Simulation summary

L12 Cu3Au in Pm-3m; DFT-PBE (remark: without LO-TO splitting); highest-frequency Γ mode without LO–TO splitting: 203 cm^-1
GeMoN₂F₄ in Amm2; PET-MAD-S 1.6+D3(BJ) (machine-learned potential); mean atomic volume: 15 Å³/atom
yttrium chloride (YCl₃) in P6₃/m, -2.4% uniaxial strain along [0001], other dimensions held; HSE06@PBE; theoretical Eg^dir: 5.336 eV
BaCaSn2O6 in P4/mmm; WC; theoretical Eg^dir: 0.612 eV
Mg₂GeSiO₆ in R3, R3 order with 75% unlike pairs; DFT-PBE; lattice parameter a: 4.977 Å; cell parameter along the c axis: 13.20 Å; ρ: 4.315 g/cm^3; mean NN distance: 1.869 Å
HfTiF₈ in P2; PBE+D3(BJ); ρ: 4.270 g/cm^3; mean NN distance: 1.887 Å; lattice parameter a: 5.084 Å; b-axis lattice constant: 6.010 Å; cell parameter along the c axis: 5.111 Å; interaxial angle β in the conventional cell: 109.6 °
HfZrS₂Se₂ in Cm, +2.25% uniaxial strain along [001]; GW (G0W0 from PBE); theoretical energy band gap: 1.2 eV
InB₅N₄Sb₂ in Cm; rev-vdW-DF2 (remark: doubtful: the cells may differ in a second way, such as a distortion that only some of them made, so their differences needn't come from the stated change); N(E) within ~0.4 eV of EF: 0.097 states/eV per atom
Sr₂Fe₂OS₂F₂ in I4/mmm, spins alternating (101) planes; DFT-PBE; magnetization M: 0.0 μ_B/atom
kesterite CZTS, +2% biaxial strain in the (001) plane; DFT-r2SCAN; mean atomic volume: 20 Å³/atom [measured: unstrained Cu2ZnSnS4 (I-4): volume = 20.02 Å³/atom (293 K, diffraction)]
Al2B3N5 in Fmm2; rev-vdW-DF2; mean atomic volume: 10 Å³/atom
SnSiC₂ in R3m; DFT (LDA); directional harmonic mean hole mass ⟨1/mh*⟩⁻¹: 0.410 m_e
CsCl-type PdAl; revPBE; mean atomic volume: 15 Å³/atom
In₃P₂As in P3m1; MS2 (remark: doubtful: it includes the strain energy of another functional's geometry); E_f: -0.2 eV/atom
NiFe₉ in P6̄m2; EAM (force field); K0: 110 GPa
HfZrTi₂Mo₂N₆ in Pm, +1% biaxial strain in the (001) plane; PET-OMAD-S (machine-learned potential); mean atomic volume: 10 Å³/atom
MgZnO2 in R3m, -1.2% biaxial strain in the (0001) plane; DFT-r2SCAN; electron effective mass m*: 0.28 m_e
Hf₃TiO₈ in I4̄2m, +2.4% uniaxial strain along [110]; DFT-PBE; mean atomic volume: 11 Å³/atom
Al₃PAs₂ in Imm2; DFT-PBEsol; theoretical energy band gap: 1.3 eV
SnWO5 in Pm; PET-MAD-S 1.6 (machine-learned potential); mean atomic volume: 13 Å³/atom
PbZnS2 in P3m1; DFT (LDA); c44: -31.00 GPa
HgZn3S2Se2 in P3m1; DFT-PBEsol; electron effective mass m*: 0.08 m_e
CdZnIn4O8 in F-43m, +2% biaxial strain in the (110) plane, other dimensions held; MACE-MPA-0 (machine-learned potential); elastic strain energy: 9.930 meV/atom; mean biaxial stress (tension positive): 5.419 GPa
face-centered cubic platinum; DFT (LDA); c44: 79.85 GPa [measured: C44 = 76.5 GPa (single crystal, 300 K)]